As measured, CoSi2 (Fm-3m) has a volume of 12.87 Å³/atom (diffraction). Calculations on fluorite-type CoSi2 (Fm-3m) with PBE yield a volume of 12.9 Å³ per atom.

When unstrained Mg (P63/mmc) is measured, the volume is 23.24 Å³/atom (diffraction). With EAM (force field), we obtain for hcp Mg (+1% (0001) biaxial strain) a volume of 23.4 Å³ per atom.

With LAK, we obtain for PtK2Br4 (P4/mmm) a volume of 33.6 Å³ per atom.

Calculations on RuPtAgTi (F-43m) with PET-OMAD-S (machine-learned potential) yield a volume of 15.0 Å³ per atom.

In experiments on RuO2 (P42/mnm), the volume is 10.45 Å³/atom (diffraction). With PET-MAD-S 1.6 (machine-learned potential), we obtain for rutile RuO2 a volume of 10.4 Å³ per atom.

Calculations on Hg2STe (P3m1) with LDA yield a volume of 29.0 Å³ per atom.

With PBE, we obtain for ZrSiO (P4/nmm) a volume of 13.4 Å³ per atom.

With LDA, we obtain for sulvanite-type TaCu3Te4 a volume of 24.1 Å³ per atom.

Experimentally, unstrained SrS (Fm-3m) has a volume of 27.26 Å³/atom (diffraction). With PET-MAD-S 1.6+D3(BJ) (machine-learned potential), we obtain for rock salt SrS (under uniaxial strain of +2.4% in the [111] direction) a volume of 27.5 Å³ per atom.

In experiments on unstrained AuAl2 (Fm-3m), the volume is 18.00 Å³/atom (diffraction). Calculations on purple plague (AuAl2) (Fm-3m) (-1% biaxial strain in the (001) plane) with AM05 yield a volume of 18.0 Å³ per atom.

In experiments on Al (Fm-3m), the volume is 16.41 Å³/atom (diffraction). Calculations on Al (Fm-3m) with PBE+D4 yield a volume of 15.8 Å³ per atom.

As measured, K2Te (Fm-3m) has a volume of 46.50 Å³/atom (diffraction). With PBE, we obtain for antifluorite K2Te a volume of 46.8 Å³ per atom.